formula  symmetry  system  method  remark  result  experimental value
scheelite ZrGeO$_{4}$  -  -  GLLB-SC  -  calculated electronic band gap 6.84 eV  -
In$_{2}$GaP$_{2}$As  I$\bar{4}$m2  -  GGA-PBEsol  -  lowest q = 0 optical phonon frequency ν$_{opt}$ (minus sign if imaginary) 53.67 cm^-1; average κ$_{L}$ at 300 K 18.56 W m-1 K-1; lattice thermal conductivity perpendicular to the c axis at 300 K 21.49 W m-1 K-1; average lattice thermal conductivity of the isotopically pure crystal at 300 K 18.73 W m-1 K-1  -
antifluorite Na2Se  Fm-3m  -  GW (G₀W₀@PBE)  -  calculated E$_{g}$ (direct) 3.629 eV  -
cesium mercury bromide CsHgBr$_{3}$  Pm$\bar{3}$m  -  PBE+D3(BJ)  -  formation energy -1.21 eV atom⁻¹  -
Mo$_{2}$NbCN$_{2}$  P3m1  -  GGA-PBEsol  without LO-TO splitting  highest-frequency Γ mode without LO–TO splitting 697 cm^-1  -
calcium nitride Ca$_{2}$N  R$\bar{3}$m  pressurized to 2 GPa  GGA-PBEsol  -  mean density of states in a window of roughly ±0.2 eV centred on E$_{F}$ 0.310 states/eV per atom; ⟨v$_{F}$⟩ 4.415 10⁵ m/s; isotropically averaged Drude plasma energy 2.704 eV; intraband plasma energy for polarisation parallel to the basal plane 3.226 eV; Drude ħω_p (c-axis component) 1.054 eV; product of resistivity and electron mean free path, averaged over directions 30.02 10⁻¹⁶ Ω m²  Ca2N (R-3m) at ambient pressure: plasma energy 2.78 eV (Drude-Lorentz fit to reflectivity)
hexagonal ReB2  P63/mmc  -  GGA-PBEsol  -  mean density of states in a window of roughly ±0.2 eV centred on E$_{F}$ 0.211 states/eV per atom; shear modulus (VRH average) 286.2 GPa; Hill-averaged Young's modulus 679.4 GPa; elastic constant C$_{11}$ 667.0 GPa; elastic constant C$_{12}$ 173.3 GPa; elastic constant C$_{13}$ 138.2 GPa  shear modulus 273 GPa (hexagonal ReB2 type, 295 K, resonant ultrasound spectroscopy), Young's modulus 712 GPa (polycrystal, nanoindentation), C11 674 GPa (hexagonal ReB2 type, 295 K, resonant ultrasound spectroscopy), C12 192 GPa (hexagonal ReB2 type, 295 K, resonant ultrasound spectroscopy), C13 185 GPa (295 K, resonant ultrasound spectroscopy)
L12 Pd$_{3}$Au  -  -  PET-OMAD-S (machine-learned potential)  -  average volume per atom 15.1 Å³ per atom  -
K$_{4}$Li$_{4}$Te$_{3}$S  I4mm  -  PET-OMAD-S (machine-learned potential)  -  polycrystalline transverse sound velocity 2.079 km/s; Θ$_{D}$ (elastic) 227.7 K  -
villiaumite (NaF)  -  pressurized to 3 GPa  r2SCAN+rVV10  -  average volume per atom 11.3 Å³ per atom  NaF (Fm-3m) at ambient pressure: volume 12.49 Å³/atom (341 K, diffraction)
Sc2AlN3  P-3m1  +1% biaxial strain in the (10-10) plane  PET-OMat-S (machine-learned potential)  -  average κ$_{L}$ at 300 K 14.37 W m-1 K-1; lattice thermal conductivity perpendicular to the c axis at 300 K 14.32 W m-1 K-1; κ$_{L}$,c(300 K) 14.48 W m-1 K-1; average lattice thermal conductivity of the isotopically pure crystal at 300 K 14.38 W m-1 K-1  -
GeSSe  P3m1  uniaxial strain ∥ [0001]: -0.5%  PBE+D3(BJ)  -  elastic constant C$_{44}$ 11.46 GPa; VRH Poisson's ratio 0.269  -
B3 AlSb  -  -  GGA-PBE  -  average volume per atom 30.3 Å³ per atom  volume 28.86 Å³/atom (diffraction)
gallium aluminum arsenide Ga$_{2}$AlAs$_{3}$  I$\bar{4}$m2  uniaxial strain ∥ [100]: +1.5%  r2SCAN meta-GGA  -  electron band mass 0.08 m0  -
Al-Cu compound Al$_{2}$Cu  P$\bar{3}$m1  -  r2SCAN meta-GGA  -  mean density of states in a window of roughly ±0.2 eV centred on E$_{F}$ 0.249 states/eV per atom; ⟨v$_{F}$⟩ 9.779 10⁵ m/s  -
magnesium zinc selenide MgZnSe$_{2}$  Cm  -  PET-OMAD-S (machine-learned potential)  -  incompressibility 53 GPa  -
zirconium platinum germanide ZrPtGe  F$\bar{4}$3m  -  SevenNet-l3i5 (machine-learned potential)  -  lowest q = 0 optical phonon frequency ν$_{opt}$ (minus sign if imaginary) 169.6 cm^-1  -
chernovite (YAsO$_{4}$)  -  -  GGA-PBE  -  lowest q = 0 optical phonon frequency ν$_{opt}$ (minus sign if imaginary) 91.65 cm^-1  -
yttrium gallium nitride YGaN$_{2}$  P$\bar{4}$m2  -1% biaxial strain parallel to (001)  GGA-PBEsol  -  electron band mass 0.23 m0  -
c-BN  -  pressurized to 16 GPa  PW91  -  average volume per atom 5.7 Å³ per atom  BN (F-43m) at ambient pressure: volume 5.91 Å³/atom (diffraction)
ZrSi$_{2}$N$_{3}$  P$\bar{3}$m1  -  GGA-PBEsol  without LO-TO splitting  highest-frequency Γ mode without LO–TO splitting 697 cm^-1  -
blue gold (AuIn$_{2}$)  -  +2% biaxial strain parallel to (111)  PET-MAD-S 1.6 (machine-learned potential)  -  energy relative to the unstrained structure 4.277 meV atom⁻¹; mean biaxial stress (tension positive) 1.468 GPa  -
α-KHF$_{2}$  I4/mcm  pressurized to 16 GPa  GGA-PBEsol  -  lowest q = 0 optical phonon frequency ν$_{opt}$ (minus sign if imaginary) 44.98 cm^-1  -
rock-salt YSe  Fm$\bar{3}$m  (001)-plane biaxial strain: +2%, cell clamped out of plane  GGA-PBE  -  calculated electronic band gap 0.00 eV  unstrained YSe (Fm-3m): band gap 0 eV (a metal, no gap)